Calculated properties

With DFT-PBEsol, we obtain for indium aluminum nitride (InAl5N6) (space group R3) a lowest zone-center optical phonon frequency (negative if imaginary) of 154.0 1/cm, a mean electronic dielectric constant ε∞ of 5.001, a zero-frequency electronic refractive index (directional average) of 2.236 and an optical anisotropy Δn (ne − no) of 0.050.
Calculations on C (space group Fd-3m) (-1% biaxial strain in the (111) plane) with DFT-PBEsol yield a lowest zone-center optical phonon frequency (negative if imaginary) of 1312 1/cm, a mean electronic dielectric constant ε∞ of 5.848, a zero-frequency electronic refractive index (directional average) of 2.418 and an optical anisotropy Δn (ne − no) of 0.025. In experiments on unstrained C (Fd-3m), the electronic permittivity is 5.7. In experiments on unstrained C (diamond, Fd-3m), the refractive index is 2.419 (at 589 nm, yellow light). In experiments on unstrained C (graphite, P63/mmc), the size of the birefringence is 0.5 (single crystal).
Calculations on a sheet of zirconium tin sulfide (ZrSnS4) with DFT-r2SCAN yield a CBM depth below vacuum of 6.27 eV.
Calculations on tantalum niobium phosphide (TaNb2P3) (space group P-6m2) with DFT-PBE yield a density of states within about 0.2 eV of the Fermi energy of 0.203 states/eV per atom.
Calculations on VFeTiO5 (space group Cm) with PET-OMat-S (machine-learned potential) yield an average volume per atom of 11.9 A^3/atom.
Calculations on gallium indium oxide (GaInO3) (space group R3c) with SevenNet-0 (machine-learned potential) yield an average volume per atom of 11.5 A^3/atom. Experimentally, GaInO3 (P63/mmc) has a volume of 11.42 Å³/atom (diffraction).
With DFT-r2SCAN, we obtain for HfTi2SiO8 (space group Pmmm) (at p = 7.5 GPa) a harmonic average of the effective mass of holes over crystal directions of 2.156 m_0.
With DFT-PBE, we obtain for strontium titanium tin oxide (Sr2TiSnO6) (space group Fm-3m) (uniaxial [110] strain of +3%, laterally clamped) (remark: doubtful) an average electron effective mass of 1.03 m_0.
With DFT-PBE, we obtain for Nb2CN (space group P-3m1) (ordered P-3m1 structure with 8% unlike-atom pairs) a density of states within about 0.4 eV of the Fermi energy of 0.390 states/eV per atom.
Calculations on platinum tantalum silicide (Pt2TaSi) (space group Pmc2_1) with DFT-PBE yield an average volume per atom of 15.9 A^3/atom.
With EAM (force field), we obtain for intermetallic TiMo7 (space group P2/m) an average volume per atom of 15.8 A^3/atom.
Calculations on tantalum tungsten molybdenum phosphide (TaWMoP3) (space group P3m1) (uniaxial [0001] strain of +1.5%) with DFT-PBEsol (remark: doubtful: the k-mesh, or the interpolation on it, may be too coarse) yield a density of states within about 0.2 eV of the Fermi energy of 0.431 states/eV per atom.